First-principles data

formula, space group, case, theory, mean atomic volume [A^3/atom], experiment
O4SiSn, P2, biaxially strained by -1% in the (001) plane, SevenNet-0 (machine-learned potential), 15.8, -
Br3LiNb, P6_3/mmc, -, revPBE, 34.5, -
NaCl-type SrTe, -, biaxially strained by +1.6% in the (001) plane, r2SCAN, 38.8, -
IMoP, P-6m2, at 4 GPa, rev-vdW-DF2, 19.5, -
hcp Ir, P6_3/mmc, -, r2SCAN, 14.4, Ir (Fm-3m): volume 14.15 Å³/atom (diffraction)
L12 Pt3Ti, -, -, PET-OMAD-S (machine-learned potential), 14.8, volume 14.80 Å³/atom (diffraction)
CrMo4N6Zr, P3m1, -, PET-OMat-S (machine-learned potential), 10.2, -
CuFe, P-6m2, biaxially strained by -3% in the (10-10) plane, PBEsol, 10.9, -
tetragonal SrHfO3, I4/mcm, -, PET-MAD-S 1.6+D3(BJ) (machine-learned potential), 13.5, -
Hf3O8Zr, P1, -, PBE, 11.8, -
MnTe, P6_3/mmc, biaxially strained by +2.4% in the (0001) plane, PBEsol, 22.7, unstrained MnTe (Fm-3m): volume 26.73 Å³/atom (diffraction)
B2NSb, P3m1, -, revTPSS, 11.9, -
Ge6Si5Sn, Cm, -, PET-OMAD-S (machine-learned potential), 22.3, -
Hg7SeSTe5, Cm, +1.5% biaxial strain in the (001) plane, LDA, 31.9, -
AlGaIn2Se6, R3, -, PBE, 24.8, -
fluorite-type CoSi2, -, at 12 GPa, GFN1-xTB (tight binding), 12.9, CoSi2 (Fm-3m) at ambient pressure: volume 12.87 Å³/atom (diffraction)